## tetragonal Ta5Si3, +0.5% (110) biaxial strain
r2SCAN results
volume: 15.9 A^3/atom
experiment: unstrained Ta5Si3 (I4/mcm): volume = 15.44 Å³/atom (diffraction)